Computed values

According to MACE-MPA-0 (machine-learned potential), Sc5BN6 (R32) has a ΔE_f of -1.5 eV atom⁻¹. At the DFT-PBE level, ordered RbCl0.75Br0.25 (Pmmm) shows a ΔE_f of -2.1 eV atom⁻¹. In experiments on Ni2MnIn (Fm-3m), the formation enthalpy is -98 kJ/mol (give or take 0.021, by direct reaction calorimetry). According to SevenNet-0 (machine-learned potential), Ni2MnIn (P42/mmc) has a ΔE_f of -0.1 eV atom⁻¹. When WC (hexagonal, P-6m2) is measured, the formation enthalpy is -9.1 kcal/mol, or -0.197 eV/atom. According to DFT (LDA), tungsten carbide (P63mc) has a ΔE_f of 0.5 eV atom⁻¹. In the lab, InF3 (R-3c) shows a formation enthalpy of -3.081 eV/atom. According to LAK, indium fluoride (Pm-3m) (remark: doubtful: it includes the strain energy of another functional's geometry) has a ΔE_f of -3.0 eV atom⁻¹. According to SCAN, LiAlPb2O6 (Pmm2) (remark: doubtful: it includes the strain energy of another functional's geometry) has a ΔE_f of -1.5 eV atom⁻¹. At the DFT-PBEsol level, AuAg3In (R3m) shows a ΔE_f of 0.0 eV atom⁻¹. According to MACE-MPA-0 (machine-learned potential), Cd2MgPb (P63/mmc) (remark: doubtful: it relaxed to a cell whose proportions differ from the given one's by over 8%) has a ΔE_f of 0.1 eV atom⁻¹.